PBEsol+D3(BJ) gives monoclinic Hg₃Zn₃Te₄Se₂ [Cm] (remark: doubtful: it includes the strain energy of another functional's geometry) a formation enthalpy of -0.22 eV per atom. PET-OMAD-S (machine-learned potential) predicts that a sheet of Hf₃SnS₄Se₂Te₂ has a formation enthalpy of -1.04 eV per atom. SCAN predicts that orthorhombic Co₂CSe [Pmn2₁] (remark: doubtful: it includes the strain energy of another functional's geometry) has a formation enthalpy of 0.27 eV per atom. DFT-PBE gives monoclinic Ge₂Bi₂Te₅ [Cm] a formation enthalpy of -0.12 eV per atom. In the lab, Ge2Bi2Te5 (P-3m1) shows a formation enthalpy of -210 kJ/mol (powder, 298 K, EMF of concentration cells). PET-MAD-S 1.6+D3(BJ) (machine-learned potential) predicts that orthorhombic Al₂In₂P₂AsSb [Pmm2] has a formation enthalpy of -0.39 eV per atom. DFT-PBE predicts that trigonal PdAuSn₂ [P-3m1] (remark: doubtful: it includes the strain energy of another functional's geometry) has a formation enthalpy of -0.25 eV per atom. MACE-MPA-0 (machine-learned potential) predicts that tetragonal La₅Y₃O₈H₈ [P-4m2] has a formation enthalpy of -2.35 eV per atom. DFT-PBE predicts that monoclinic Pt₃NiSi₄ [Pm] (remark: doubtful: it includes the strain energy of another functional's geometry) has a formation enthalpy of -0.59 eV per atom.